{"formula": "ordered Mg0.75Cd0.25", "sg": "Pm-3m", "case": "uniaxial strain ∥ [001]: +0.8%", "xc": "SCAN", "calculated energy gap [eV]": 0.00}
{"formula": "CoAg3Cu2", "sg": "P4mm", "xc": "LDA", "electronic density of states near the Fermi level (within about 0.2 eV) [states/eV per atom]": 0.823, "near-E_F spin polarization [%]": -62.07, "largest on-site spin moment [Bohr magnetons]": 1.558}
{"formula": "magnesium plumbide", "sg": "P-3m1", "xc": "EAM (force field)", "remark": "doubtful: it relaxed to a cell whose proportions differ from the given one's by over 8%", "atomic volume [Å³/atom]": 25.3, "measured": "Mg2Pb (Fm-3m): volume 26.38 Å³/atom (293 K, diffraction)"}
{"formula": "wurtzite AlN", "sg": "P63mc", "xc": "GW (G0W0@PBE)", "calculated energy gap [eV]": 5.84, "measured": "band gap 6.2 eV (wurtzite, 300 K, direct)"}